## MoNi4Re in C2/m, #12
PET-OMat-S (machine-learned potential) results
polycrystalline shear modulus in the Voigt-Reuss-Hill approximation: 108.2 GPa
isotropic Young's modulus in the Voigt–Reuss–Hill (VRH) scheme: 282.5 GPa

## fcc Cu
PET-OMat-S (machine-learned potential) results
polycrystalline shear modulus in the Voigt-Reuss-Hill approximation: 48.93 GPa
isotropic Young's modulus in the Voigt–Reuss–Hill (VRH) scheme: 132.0 GPa
elastic tensor component C11: 177.9 GPa
elastic tensor component C12: 128.9 GPa
elastic tensor component C44: 77.53 GPa
ν (Hill average): 0.349
measured: shear modulus = 46 GPa (99.90% pure), Young's modulus = 130 GPa (fcc), C11 = 176.2 GPa (0 K, adiabatic), C12 = 122 GPa (cubic, single crystal, 298 K, adiabatic), C44 = 75.39 GPa (single crystal, 300 K), Poisson's ratio = 0.35 (annealed)